Calculated properties

Cs2RbGaF6 (Fm-3m, no. 225), Cl incorporated on the F sublattice, 1 in 18 | PBEsol | theoretical widest gap near the Fermi level: 5.321 eV | theoretical gap between filled and empty levels: 5.321 eV
Zr2PtSi2 (Immm, no. 71) | r2SCAN | density of states within about 0.2 eV of the Fermi level: 0.509 states/eV per atom
Ba2SnTe3 (11-20) (P-3m1, no. 164), 11.9 Å film | LDA | ionization potential: 4.02 eV
anatase (TiO2) | WC | theoretical band gap: 2.09 eV [measured: band gap 3.4 eV]
BaTi5O11 (P21/c, no. 14), neutral missing Ba atom, 68-atom cell | DD-PBE0 (remark: doubtful: a hybrid seldom loses a moment, so this one has probably kept a false state from its start) | theoretical widest gap near the Fermi level: 2.147 eV | theoretical gap between filled and empty levels: 1.802 eV | net spin moment of the cell: 0.000 μB | largest spin moment on one atom: 0.677 μB
Y2AuZn7 (P-4m2, no. 115), neutral missing Y atom, 30-atom cell | HSE06 | density of states within about 0.4 eV of the Fermi level: 0.443 states/eV per atom
Nb6VAl (Pm-3, no. 200), Hf incorporated on the vanadium sublattice, 1 in 4 | r²SCAN+rVV10 | substitution energy: 0.19 eV
LaPtAuAl5 (Imm2), (010) surface, 10.9 Å film | TM (remark: doubtful: it includes the strain energy of another functional's geometry) | surface energy: 1.54 J/m²
HfCo4Ge6 (001) (I-42m, no. 121), 12.8 Å film | r²SCAN+rVV10 | work function: 5.12 eV
CoNi2Te2 (110) (Ibam, no. 72), 10.3 Å film | MACE-MPA-0 (machine-learned potential) | surface energy: 0.72 J/m²
BeZnGe2As4 (I-4) | PBEsol (remark: without LO-TO splitting) | highest zone-center phonon frequency: 517 cm⁻¹
chalcopyrite CdGeAs2 (I-42d, no. 122), Sb incorporated on the As sublattice, 1 in 16 | r2SCAN | substitution energy: 0.44 eV